[DFT-PBE] Zr3C2N (P-31m), (10-10) surface, 14.6 Å film: work function φ = 2.4 eV
[LAK] (11-20) InGaAlP3 surface (P3m1), 8.0 Å film (remark: doubtful: it includes the strain energy of another functional's geometry): surface energy = 0.8 J/m²
[r²SCAN+D4] InGa3S4 (P3m1), neutral vacant sulfur site (site 3 of 4), 32-atom cell, from the pure elements: energy of formation = 3.6 eV
[rigid-ion Morse (force field)] (11-20) ScAlO3 surface (R-3), 7.5 Å film: surface energy = 2.1 J/m²
[WC] PVO4 (I-4), (100) surface, 5.2 Å film: electron affinity χ = 5.0 eV
[DFT-PBEsol] 3C-SiC, substitutional aluminum on the silicon site, 1 in 27 (remark: doubtful: it includes the strain energy of another functional's geometry): energy of substitution = 1.9 eV
[DFT-PBEsol] (100) orthorhombic TiNiSi surface, 6.1 Å film: average nearest-neighbor distance = 2.333 Å, distance between the top and bottom atomic planes of the slab = 5.713 Å, smallest interatomic separation = 2.212 Å
[SevenNet-0+D3(BJ) (machine-learned potential)] K2AlF5 (P4/mmm), neutral K interstitial, 32-atom cell, from the pure elements: energy of formation = -1.8 eV
[DFT-r2SCAN] HfTaC2 (R-3m), (11-20) surface, 9.6 Å film: work function φ = 3.7 eV
[HSE06@PBE] LiNbO3-type LiTaO3, substitutional ruthenium on the tantalum site, 1 in 8 (remark: doubtful): calculated largest eigenvalue gap in the neighborhood of the Fermi level = 2.551 eV [measured: undoped LiTaO3 (R3c): optical gap 4.64 eV (single crystal, optical absorption)]
[DFT-PBE] TaNbC2 (P-6m2), substitutional lead on the tantalum site (site 1 of 2), 1 in 9: lattice parameter a = 3.737 Å, lattice parameter c = 13.43 Å, average distance from the dopant site to its 5 nearest neighbors = 2.361 Å, change in average atomic volume = 2.386 %
[DFT-r2SCAN] Ga3AlAs2P2 (P1), substitutional cadmium on the gallium site (site 3 of 3), 1 in 12: lattice parameter a = 3.933 Å, lattice constant b = 6.858 Å, lattice parameter c = 6.852 Å, average distance from the dopant site to its 4 nearest neighbors = 2.563 Å, change in average atomic volume = 1.252 %